tetragonal Zn<sub>2</sub>GeSiN<sub>4</sub> (space group #82)
functional: GAM
calculated E<sub>gap</sub>: 2.54 eV

cubic GaCuPtMg (space group #216)
functional: BLYP
electronic density of states near the Fermi level (within about 0.2 eV): 0.316 states/eV per atom
average v<sub>F</sub>: 10.35 10⁵ m/s

trigonal InGaAsBi (space group #156)
functional: HSE12s
bulk modulus B<sub>0</sub>: 51 GPa

fcc Ca, +1.5% [111] uniaxial strain
functional: WC
electronic density of states near the Fermi level (within about 0.2 eV): 1.281 states/eV per atom
average v<sub>F</sub>: 3.834 10⁵ m/s
direction-averaged Drude plasma frequency: 4.341 eV
bare in-plane plasma frequency ω<sub>p</sub>,ab: 4.360 eV
intraband plasma frequency ω<sub>p</sub> (E ∥ c): 4.303 eV
product of resistivity and electron mean free path, averaged over directions: 11.85 10⁻¹⁶ Ω m²

rhombohedral TaAuO<sub>3</sub> (space group #167)
functional: SevenNet-l3i5+D3(BJ) (machine-learned potential)
remark: without LO-TO splitting
top zone-centre optical mode: 831 cm^-1

cuprite Cu<sub>2</sub>O
functional: r2SCAN+rVV10
volume per atom: 12.6 Å³ per atom
experiment: volume 12.96 Å³/atom (diffraction)

hexagonal MoTiN<sub>2</sub> (space group #174)
functional: r²SCAN
enthalpy of formation: -1.17 eV per atom

Hf2WTiSi4 (space group Pmm2)
functional: HSE
enthalpy of formation: -0.32 eV per atom

orthorhombic V<sub>2</sub>Ti<sub>2</sub>CN<sub>3</sub> (space group #65)
functional: HISS
calculated E<sub>gap</sub>: 0.00 eV

tetragonal Al<sub>3</sub>Co<sub>4</sub>Ge (space group #123)
functional: PBEsol+SOC
electronic density of states near the Fermi level (within about 0.2 eV): 0.537 states/eV per atom
maximum spin magnetic moment on a single atom: 0.517 Bohr magnetons
magnitude of the largest atomic orbital magnetic moment: 0.019 Bohr magnetons

tetragonal ScGe<sub>2</sub>NbO<sub>8</sub> (space group #82)
functional: rMS-RPBEl
volume per atom: 10.3 Å³ per atom

orthorhombic TaCsO<sub>3</sub> (space group #65)
functional: SevenNet-l3i5 (machine-learned potential)
lowest zone-center optical phonon frequency (negative if imaginary): -202.1 cm^-1

triclinic Ag<sub>4</sub>Mg<sub>2</sub>Si<sub>2</sub>Se<sub>5</sub>S<sub>3</sub> (space group #1)
functional: HSE
calculated E<sub>gap</sub>: 2.09 eV

K2NiF4-type Ca2SiO4 (space group I4/mmm), +1% biaxial strain in the (100) plane
functional: PET-OMat-S (machine-learned potential)
lowest zone-center optical phonon frequency (negative if imaginary): 192.8 cm^-1

tetragonal Cu<sub>2</sub>CoSrO<sub>4</sub> (space group #123)
functional: SevenNet-l3i5 (machine-learned potential)
single-crystal elastic constant C44: 18.48 GPa
max. Γ phonon freq. (computed cell): 499.4 cm^-1
ν<sub>VRH</sub>: 0.302
longitudinal wave speed c<sub>L</sub> in a polycrystal: 5.179 km s⁻¹
polycrystalline shear wave velocity: 2.758 km s⁻¹
Debye temperature from elastic constants: 383.8 K

orthorhombic Al<sub>2</sub>Ni<sub>3</sub>Y (space group #65), using the YNi<sub>3</sub>Ga<sub>2</sub> cell parameters
functional: r²SCAN
electron-phonon coupling constant λ: 0.404
electronic mean free path at room temperature: 6.599 nm

hexagonal AuPtCa<sub>2</sub>P<sub>2</sub> (space group #187), biaxially strained by +1.5% in the (001) plane
functional: HISS+SOC
electronic density of states near the Fermi level (within about 0.2 eV): 0.154 states/eV per atom
strain energy: 3.959 meV/atom
direction-averaged in-plane stress σ<sub>ip</sub> (positive for tension): 2.116 GPa

InAl3N3As (space group R3m), -0.75% biaxial strain in the (0001) plane
functional: HSE
calculated E<sub>gap</sub>: 0.00 eV

tetragonal CuAg<sub>3</sub> (space group #139)
functional: PET-OMat-S (machine-learned potential)
lowest zone-center optical phonon frequency (negative if imaginary): 97.21 cm^-1

tetragonal SnCuAu<sub>2</sub>Sr (space group #119)
functional: HSE
calculated E<sub>gap</sub>: 0.00 eV

Ca2Zn3 (space group Immm)
functional: HSE
remark: doubtful: it includes the strain energy of another functional's geometry
enthalpy of formation: -0.23 eV per atom

monoclinic Ag<sub>2</sub>BaSiSe<sub>2</sub>Te<sub>2</sub> (space group #5)
functional: r²SCAN
volume per atom: 29.4 Å³ per atom

cubic Cd<sub>2</sub>AgSc (space group #225)
functional: DFT-LDA
lowest zone-center optical phonon frequency (negative if imaginary): 118.0 cm^-1

Pd2In3 (space group P-3m1), -1.2% uniaxial strain along [0001]
functional: HSE
lowest zone-center optical phonon frequency (negative if imaginary): 87.94 cm^-1